DFT results

With GGA-PBE, we obtain for orthorhombic BNO2 (Pmm2, #25) an atomic volume of 9.5 Å3/atom.
Calculations on body-centered cubic gold with vdW-DF-cx yield an atomic volume of 17.5 Å3/atom. When Au (Fm-3m) is measured, the volume is 16.96 Å³/atom (diffraction).
Calculations on monoclinic C2Nb2Sr (P2/m, #10) with GGA-PBEsol yield an atomic volume of 17.0 Å3/atom.
With DFT-LDA, we obtain for hexagonal ordered Zr0.5Ti0.5N (P-6m2, #187) (biaxial ε_∥ = -0.75%, (0001) plane) an atomic volume of 10.2 Å3/atom.
Calculations on Fe (Fm-3m) (spins alternating (001) planes) with GGA-PBE yield an atomic volume of 10.8 Å3/atom. When Fe (Fm-3m) is measured, the volume is 11.58 Å³/atom (diffraction).
With PET-OMat-S (machine-learned potential), we obtain for rhombohedral PbS2Zn (R-3m, #166) (at p = 2 GPa) an atomic volume of 20.8 Å3/atom.
Calculations on tetragonal iron(II) fluoride (FeF2) (P42/mnm, #136) with GGA-PBEsol (remark: not the ground state) yield an atomic volume of 11.7 Å3/atom. Experiment gives FeF2 (P42/mnm) a volume of 12.16 Å³/atom (diffraction).
Calculations on rhombohedral CGe2Si (R3m, #160) (at p = 3 GPa) with CHGNet 0.3.0 (machine-learned potential) yield an atomic volume of 15.1 Å3/atom.